Simulation summary

We ran r2SCAN-L on rock-salt scandium nitride and found that its volume is 11.4 Å³ per atom. When ScN (Fm-3m) is measured, the volume is 11.39 Å³/atom (diffraction).
We ran r²SCAN on ScCuIn (P6₃/mmc, no. 194) (remark: without LO-TO splitting) and found that its highest zone-center phonon frequency is 257 cm⁻¹.
We ran AM05 on AlB₅P₅As (Pm, no. 6) (-1% uniaxial strain along [010]) and found that its density of states within about 0.4 eV of the Fermi level is 0.074 states/eV per atom.
We ran r²SCAN on MgCdPt2O6 (R3) and found that its hole mass (harmonic mean over directions) is 2.032 m_e.